Crystal  Space group  Case  experimental value  Method  Result
orthorhombic LaYIr2Zn intermetallic  #59  under an applied pressure of 1.5 GPa  -  DFT-PBEsol  D(E) averaged from about 0.4 eV below to about 0.4 eV above EF 0.579 states/eV per atom
trigonal Ga6P2AsSb3  #156  +1% (0001) biaxial strain  -  MS-B86bl  volume 25.7 Å3/atom
CuSb  P21/m  at 2 GPa  -  optB88-vdW  calculated band gap Eg 0.00 eV
Na2Mg2AsP  P-4m2  -  -  PET-OMAD-S (machine-learned potential)  E_f -0.52 eV atom⁻¹
tetragonal Sr2Ca2Bi2Se (strontium calcium bismuth selenide)  #139  under an applied pressure of 4 GPa  -  DFT-PBEsol  volume 31.7 Å3/atom
orthorhombic RaAg2SiS4  #23  applied [010]–[001] shear of +3.6%  -  CAM-B3LYP  calculated band gap Eg 4.79 eV
monoclinic MgZnW2O8 (magnesium zinc tungsten oxide)  #3  -  -  GW (G0W0@PBE)  calculated band gap Eg 4.70 eV
BaTiSe3  P3m1  +3% shear strain between [0001] and [11-20]  unstrained BaTiSe3 (P31c): band gap = 0.2 eV (lowest absorption edge in polarised infrared transmission)  GW (G0W0@PBEsol)  calculated Eg (direct) 1.355 eV